Within vdW-DF-cx, rhombohedral RbGeI3 (R3m) (+1.5% biaxial strain in the (10-10) plane) is found to have a cell volume per atom of 41.9 Å^3/atom. In the lab, unstrained RbGeI3 (Pm-3m) shows a volume of 43.07 Å³/atom (diffraction).